DFT results

1. FePtPdNi in Pmmm, +1% uniaxial strain along [010]: EAM (force field) strain energy per atom 0.371 meV per atom, σ_uniaxial (tensile > 0) 0.908 GPa
2. WMoS4 in P-6m2: rev-vdW-DF2 elastic stiffness constant C33 52.82 GPa, elastic stiffness constant C44 17.09 GPa, νH 0.212
3. rhombohedral FeMn2Te3 in R-3c, under 8 GPa: PBEsol mass per unit volume 9.265 g/cm3, volume change -13.67 %
4. cubic Ni6Y3Si2 in Im-3m, uniaxial strain ∥ [111]: +2.4%, transverse dimensions constant: PBEsol (remark: doubtful: the average over energy may be far from the value at the Fermi level itself, and can even change the other way) DOS near EF (about ±0.4 eV) 0.795 states/eV per atom
5. monoclinic In4N3Cl3 in Cm: PBE (remark: doubtful: the gap is so narrow that the bands may be crossed or inverted) theoretical direct gap Eg,dir 0.333 eV
6. orthorhombic NbMnBa4O8 in Cmmm: r2SCAN total magnetic moment per atom 0.00 μ_B/atom
7. CdSnSbBi in R3m: PBEsol DOS near EF (about ±0.2 eV) 0.200 states/eV per atom, average band velocity magnitude at EF 4.699 10⁵ m/s
8. O'3-NaNiO2 in C2/m: PET-OMat-S (machine-learned potential) (remark: not the ground state) V/N 10.2 Å³ per atom; vs experiment: volume 9.98 Å³/atom (diffraction)